DFT (LDA) predicts that SnNbS₃Se (Pm) has a calculated band gap Eg of 0.0 eV.
DFT-PBEsol predicts that Mn2Al3Ga3 (P2/m) has a DOS within ~0.2 eV of EF of 0.401 states/eV per atom, a degree of spin polarisation around EF of 26.87 %, a largest local magnetic moment (spin contribution) of 1.895 Bohr magnetons and a total energy with respect to the C222-ordered phase of 8.115 meV per atom.
When InS (Pnnm) at ambient pressure is measured, the volume is 23.29 Å³/atom (diffraction). rev-vdW-DF2 gives InS (P63/mmc) (at 2 GPa) a cell volume per atom of 25 Å³/atom.
TPSSh predicts that Sc2MnTeO8 (Cmmm) (spins alternating (110) planes) has a strong-absorption onset (α = 10 μm⁻¹) of 3.282 eV, a reflectance R at λ = 589 nm of 16.36 %, an optical constant n at 589 nm of 2.359, a k at 589 nm of 0.002, an optical constant n at 193 nm of 2.180 and a k at 193 nm of 0.893.
PET-MAD-S 1.6 (machine-learned potential) predicts that Zn₂AgMgTe₄ (Ama2) has a cell volume per atom of 30 Å³/atom.
DFT-PBEsol gives In2O3 (C2/m) (-1.5% biaxial strain in the (001) plane) (remark: doubtful) a directional harmonic mean hole mass ⟨1/mh*⟩⁻¹ of 1.148 m_0.
Measurements on GaNi (Pm-3m) find a = 2.887 Å. DFT-r2SCAN gives B2 GaNi a theoretical density of 8.949 g cm⁻³, an avg. NN distance rNN of 2.492 Å, an a of 2.878 Å and an average nearest-neighbor distance at the 8-coordinate Ni site of 2.492 Å.
OFR2 gives Sn₂PdNi₂ (P3m1) an E_f of -0.3 eV per atom.